Simulation summary

Calculations on cubic GaRh (space group #198) with r²SCAN yield a volume of 14.0 Å³ per atom. Experiment gives GaRh (Pm-3m) a volume of 13.55 Å³/atom (diffraction).
With GGA-PBEsol, we obtain for La2Pt2PAsO2 (space group P4mm) a volume of 17.8 Å³ per atom.
Calculations on tetragonal Cd₃BeTe₄ (space group #121) with GGA-PBEsol yield a volume of 30.6 Å³ per atom.
Calculations on monoclinic GaRbH (space group #12) with GGA-PBEsol yield a volume of 23.3 Å³ per atom.
Calculations on monoclinic Cu₅Rh (space group #12) with PET-OMat-S (machine-learned potential) yield a volume of 12.3 Å³ per atom.
With GGA-PBEsol, we obtain for RbCuFCl2 (space group I4/mcm) a volume of 20.8 Å³ per atom.
Calculations on tetragonal HgZnCdMgS₄ (space group #82) with r²SCAN0 yield a volume of 23.0 Å³ per atom.
With r²SCAN, we obtain for rhombohedral InZn₂Ba₄ (space group #166) a volume of 40.4 Å³ per atom.
With r²SCAN, we obtain for orthorhombic Mo₆Nb₅Ti (space group #71) a volume of 16.5 Å³ per atom.
With r²SCAN+D3(BJ), we obtain for monoclinic GaAlS₂I₂ (space group #7) a volume of 29.6 Å³ per atom.
Calculations on tetragonal GaAlTeSe₄ (space group #82) with r²SCAN yield a volume of 26.8 Å³ per atom.
Calculations on monoclinic Sn₂MgCaP₄O₁₆ (space group #12) with r²SCAN yield a volume of 12.1 Å³ per atom.